Computed values

According to HSE, B$_2$Ga$_2$Li$_2$O$_7$ [C2, #5] has a formation energy from the elements of -2.27 eV atom⁻¹. According to HSE, Ag$_2$AuS$_2$Tl [P$\bar{3}$1m, #162] has a formation energy from the elements of -0.20 eV atom⁻¹. At the r²SCAN+rVV10 level, Bi2O2Se [P-3m1] shows a formation energy from the elements of -1.03 eV atom⁻¹. Measurements on Bi2O2Se (I4/mmm) find a formation enthalpy of -437.7 kJ/mol (298 K, temperature dependence of measured decomposition pressure). At the r²SCAN level, alpha-P3N5 [C2/c] shows a formation energy from the elements of -0.42 eV atom⁻¹. When P3N5 (phase not stated) is measured, the formation enthalpy is -0.382 eV/atom (from red P). According to r²SCAN, Ga$_5$Os$_3$Y$_4$ [Amm2, #38] has a formation energy from the elements of -0.57 eV atom⁻¹. According to GGA-PBE, NiCrO4 [Cmcm] has a formation energy from the elements of -1.45 eV atom⁻¹. At the r²SCAN level, BeIn$_3$Zr$_5$ [P6$_3$/mcm, #193] shows a formation energy from the elements of -0.35 eV atom⁻¹. According to GGA-PBE, CuGd [Pm$\bar{3}$m, #221] has a formation energy from the elements of -0.22 eV atom⁻¹. At the r²SCAN level, NiPdS$_2$ [P$\bar{4}$m2, #115] shows a formation energy from the elements of -0.44 eV atom⁻¹. According to r²SCAN, AsB [P6$_3$mc, #186] has a formation energy from the elements of -0.10 eV atom⁻¹. At the r²SCAN level, KPbVO4 [Pnma] shows a formation energy from the elements of -2.23 eV atom⁻¹. At the r²SCAN level, Mg$_2$Mn$_3$NiO$_8$ [Cm, #8] shows a formation energy from the elements of -2.21 eV atom⁻¹. At the r²SCAN level, CuGaGeS$_4$ [I$\bar{4}$, #82] shows a formation energy from the elements of -0.58 eV atom⁻¹. According to r²SCAN, Ca$_2$MgO$_7$Si$_2$ [P2$_1$/c, #14] has a formation energy from the elements of -3.22 eV atom⁻¹. Experimentally, Ca2MgO7Si2 (akermanite, P-421m) has a formation enthalpy of -3877.2 kJ/mol (298 K). At the r²SCAN level, (C$_4$H$_8$O$_2$)(Br$_2$) [C2/m, #12] shows a formation energy from the elements of -0.30 eV atom⁻¹. According to GGA-PBE, AlIr$_2$Ti$_2$V$_3$ [P$\bar{4}$m2, #115] has a formation energy from the elements of -0.53 eV atom⁻¹. According to r²SCAN+rVV10, Br$_6$CsRb$_2$Y [Pc, #7] has a formation energy from the elements of -2.10 eV atom⁻¹. At the r²SCAN level, NiIn2Sn [Cmcm] shows a formation energy from the elements of -0.08 eV atom⁻¹. According to r²SCAN, C$_2$ErMn [Amm2, #38] has a formation energy from the elements of -0.39 eV atom⁻¹. At the r²SCAN level, CoGe$_2$Li$_2$Ni$_3$ [P$\bar{4}$m2, #115] shows a formation energy from the elements of -0.29 eV atom⁻¹. At the r²SCAN level, Heusler MnPd$_2$Sb shows a formation energy from the elements of -0.45 eV atom⁻¹. According to GGA-PBE, Mn4O3S [I222] has a formation energy from the elements of -1.18 eV atom⁻¹. According to r²SCAN+rVV10, Rb$_2$S$_2$ [P$\bar{6}$2m, #189] has a formation energy from the elements of -1.10 eV atom⁻¹. At the r²SCAN+rVV10 level, Br$_6$TeTl$_2$ [P4/mnc, #128] shows a formation energy from the elements of -0.69 eV atom⁻¹.